With r²SCAN+rVV10, we obtain for Zn4GaAl5Se12 (100) (space group P1) a surface energy σ of 0.6 J m-2.

With r²SCAN+rVV10, we obtain for SrCaI4 (space group P212121) a density of 4.50 g/cm^3, an energy relative to the most stable decomposition products of 36 meV/atom and a crystal binding energy relative to isolated atoms of 3.52 eV per atom.

Calculations on ThAl3 (space group P63/mmc) with r2SCAN yield a cell volume per atom of 21 Å³ per atom.

With r2SCAN, we obtain for KNbB2O6 (space group Cmc21) a total magnetic moment per atom of 0.0 μB/atom.

With r2SCAN, we obtain for Yb6Cu22Zn (space group Fm-3m) an energy relative to the most stable decomposition products of 23 meV/atom and a D(EF) of 0.55 per eV per atom.

Calculations on Al2SbAs (space group C2) with r²SCAN+rVV10 yield a density of 4.04 g/cm^3, an energy relative to the most stable decomposition products of 21 meV/atom and a crystal binding energy relative to isolated atoms of 3.74 eV per atom.

Calculations on orthorhombic BaCeO3 (space group Pnma) with r²SCAN+U yield a cell volume per atom of 17 Å³ per atom. Experiment gives it a volume of 17.02 Å³/atom (298 K, diffraction).

With r2SCAN, we obtain for Ca2AuSi3 (space group P6/mmm) a density of 4.71 g/cm^3, an energy relative to the most stable decomposition products of 10 meV/atom, a crystal binding energy relative to isolated atoms of 4.28 eV per atom and a D(EF) of 0.22 per eV per atom.

With r2SCAN, we obtain for alpha-B6O a density of 2.62 g/cm^3, an energy relative to the most stable decomposition products of -41 meV/atom and a crystal binding energy relative to isolated atoms of 6.47 eV per atom. Measurements on it find a density of 2.601 g/cm³.

With r2SCAN, we obtain for BaThZn2Si2 (space group P-3m1) a formation energy of -0.6 eV per atom.

With PBEsol, we obtain for Nb11RuSi24 (space group C222) a bulk modulus K of 190 GPa.

With r2SCAN, we obtain for Ti3W2Si3 (space group P63/mcm) a density of 8.19 g/cm^3, an energy relative to the most stable decomposition products of 63 meV/atom, a crystal binding energy relative to isolated atoms of 6.09 eV per atom and a D(EF) of 0.46 per eV per atom.

Calculations on CdZnS2 (space group R32) with r²SCAN+rVV10 yield a cell volume per atom of 27 Å³ per atom.

With r2SCAN, we obtain for NaTi7N8 (space group Fm-3m) a shear modulus G of 199 GPa and a Young's modulus (Y) of 478 GPa.

With r²SCAN+rVV10, we obtain for UTa3 (space group Fm-3m) a shear modulus G of 70 GPa and a Young's modulus (Y) of 186 GPa.

Calculations on beta-MnS (space group F-43m) with HSE06 yield a calculated E_gap of 3.5 eV.